First-principles data

| formula | space group | case | theory | remark | result | experimental value |
|---|---|---|---|---|---|---|
| SnGe2Se3 | Cm, no. 8 | under biaxial strain of -0.8% in the (001) plane | PBE | - | lattice constant a 17.91 Å; lattice constant b 4.034 Å; lattice constant c 4.280 Å; density 5.483 g/cm³; mean distance to the nearest neighbour 2.702 Å; shortest distance from Se to its first shell of neighbours 2.640 Å | - |
| gallium aluminum phosphide (Ga2AlP3) | I-4m2, no. 119 | under biaxial strain of -1% in the (110) plane | GFN1-xTB (tight binding) | - | volume 22 Å³/atom | - |
| ScGaZnO4 | R3m | -1.5% uniaxial strain along [11-20] | PBE | doubtful | hole mass (harmonic mean over directions) 1.281 m_e | - |
| yttrium scandium indium nitride (YSc2InN4) | I4/mmm, no. 139 | - | SevenNet-0 (machine-learned potential) | - | volume 13 Å³/atom | - |
| α-Si3N4 | - | uniaxial strain ∥ [0001]: -1.5%, transverse dimensions constant | GFN1-xTB (tight binding) | doubtful | hole mass (harmonic mean over directions) 2.562 m_e | - |
| orthorhombic perovskite MgGeO3 | - | -3% uniaxial strain parallel to [001] | MACE-MPA-0 (machine-learned potential) | - | volume 9 Å³/atom | unstrained MgGeO3 (C2/c): volume 10.88 Å³/atom (293 K, diffraction) |
| zinc-blende ZnS | F-43m | +1.5% biaxial strain in the (001) plane | PBEsol | - | energy relative to the unstrained cell 2.475 meV/atom; mean in-plane stress, positive in tension 1.322 GPa | - |
| SnAsO3 | Fm-3m, no. 225 | - | PBEsol | - | volume 12 Å³/atom | - |